Compound	Symmetry	Case	experiment	Functional	B$_0$ [GPa]
ferrite (Fe)	-	-	bulk modulus = 173 GPa (α, bcc, single crystal, 298 K, derived from measured single-crystal elastic constants)	revPBE	177
β-Sn$_3$N$_4$	-	-	Sn3N4 (γ, spinel, Fd-3m): bulk modulus = 149 GPa (equation of state)	PBE	107
HfTi3Si8	C222	-	-	PET-MAD-S 1.6 (machine-learned potential)	130
Ta$_3$Se$_8$	No. 148	-	-	MACE-MPA-0 (machine-learned potential)	34
WS$_2$	No. 164	-	WS2 (P63/mmc): bulk modulus = 61 GPa	GFN1-xTB (tight binding)	62
CsCuCl$_3$	No. 221	-	CsCuCl3 (distorted hexagonal perovskite, P6522): bulk modulus = 17 GPa (300 K, synchrotron powder XRD in diamond anvil cell)	PBE+D3	38
HfW$_3$C$_4$	No. 215	-	-	PET-OMAD-S (machine-learned potential)	246
LaGe$_2$TaO$_8$	No. 119	-	-	MACE-MPA-0 (machine-learned potential)	170
LiNiO$_2$	No. 123	on the lattice of LiTiO2	-	PBEsol	115
HfSi	Cmmm	on the lattice of TiSi	-	PBE	244
MoPb$_2$	No. 180	-	-	LDA	113
ordered PbSe$_{0.5}$Te$_{0.5}$	No. 166	on the lattice of Sn2SeTe	-	PBEsol	68
CsAu$_3$NI	No. 156	-	-	PET-OMAD-S (machine-learned potential)	15
Be3HgS2Te2	R3m	-	-	PBE	59
MgZn$_5$Se$_6$	No. 146	-	-	MACE-MPA-0 (machine-learned potential)	54
RuNiSi$_4$	No. 123	-	-	PBEsol	170
La$_3$Ir$_8$Ag	No. 160	-	-	PET-MAD-S 1.6 (machine-learned potential)	169
Zn₄SSeTe₂	Amm2	-	-	PET-MAD-S 1.6+D3(BJ) (machine-learned potential)	58
ordered In$_{0.5}$Ga$_{0.5}$Sb	No. 156	-	-	PBEsol+D3(BJ)	51
BaSnZr$_2$O$_6$	No. 63	-	-	MACE-MPA-0 (machine-learned potential)	130
SnTiSi2O8	I-4m2	-	-	SevenNet-l3i5 (machine-learned potential)	217
In$_2$GaAlSb$_4$	No. 156	-	-	SevenNet-0 (machine-learned potential)	40
ordered Nb$_{0.25}$Ta$_{0.75}$Si	No. 25	-	-	PET-OMat-S (machine-learned potential)	173
MgCu$_3$O$_4$	No. 6	-	-	SevenNet-l3i5 (machine-learned potential)	89
SrTiNi2P2	R3m	-	-	PET-OMat-S (machine-learned potential)	94
Ta$_3$VC$_4$	No. 12	-	-	PET-OMat-S (machine-learned potential)	297
GdLuO$_3$	No. 156	-	-	SevenNet-0 (machine-learned potential)	145
PtCoSi$_2$	No. 11	-	-	SevenNet-l3i5 (machine-learned potential)	177
CdZn$_2$Se$_3$	No. 156	-	-	Stillinger-Weber (force field)	62
ordered IrGe$_{0.5}$Si$_{0.5}$	No. 11	-	-	MACE-MPA-0 (machine-learned potential)	188
Fe$_{13}$Mn$_3$	No. 123	-	-	MEAM (force field)	165
AuAlO2	R-3m	-	-	PBE	173